Simulation summary

3R-MoSe2, isolated sheet, 1 layer / PBE+D3(BJ) / conduction band minimum below the vacuum level: 3.72 eV
rhombohedral CdInAlO4 (R3m, No. 160), (11-20) face, 8.4 Å film / PBE / conduction band minimum below the vacuum level: 4.71 eV
tetragonal VNbO4 (I41md, No. 109), (110) face, 9.4 Å film / r²SCAN+rVV10 / conduction band minimum below the vacuum level: 5.25 eV
tetragonal ordered Sn0.5Ge0.5O2 (I41md, No. 109), (110) face, 9.4 Å film / LDA / conduction band minimum below the vacuum level: 6.86 eV
monoclinic ordered W0.5Mo0.5Se2 (C2/m, No. 12), isolated sheet, 3 layers / r²SCAN+D3(BJ) / conduction band minimum below the vacuum level: 3.95 eV
trigonal BaSrZnAs2 (P3m1, No. 156), (11-20) face, 8.7 Å film / PBE+D3(BJ) / conduction band minimum below the vacuum level: 2.77 eV
wurtzite GaN, (10-10) face, 5.6 Å film / HSE06@PBE / conduction band minimum below the vacuum level: 3.66 eV [expt.: electron affinity 4.06 eV ((10-10) face, scanning tunnelling spectroscopy in vacuum)]
HfSnSe4 (C2/m), sheet, 2 layers / PBE+D3(BJ) / conduction band minimum below the vacuum level: 5.21 eV
trigonal InGaAsSb (P3m1, No. 156), (11-20) face, 10.7 Å film / optB88-vdW / conduction band minimum below the vacuum level: 4.30 eV
trigonal ordered Cd0.5Zn0.5Se (P3m1, No. 156), (11-20) face, 8.2 Å film / HSE06@PBE / conduction band minimum below the vacuum level: 3.83 eV
monoclinic ordered InTe0.5Se0.5 (Cm, No. 8), isolated sheet, 2 layers / HSE06@PBE / conduction band minimum below the vacuum level: 4.12 eV
WS2, isolated sheet / PBE / conduction band minimum below the vacuum level: 3.90 eV
antifluorite Li2Se, (111) face, 10.3 Å film / PBEsol+D3 / conduction band minimum below the vacuum level: 0.96 eV
trigonal ordered In0.5Ga0.5As (P3m1, No. 156), (11-20) face, 10.5 Å film / PBEsol / conduction band minimum below the vacuum level: 4.24 eV
alpha-SnO (P4/nmm, No. 129), isolated sheet, 1 layer / PBE+D3 / conduction band minimum below the vacuum level: 2.37 eV [expt.: SnO (P4/nmm): electron affinity 3.8 eV (printed film about 4 nm thick, UPS)]
BN, isolated sheet / PBEsol / conduction band minimum below the vacuum level: 1.46 eV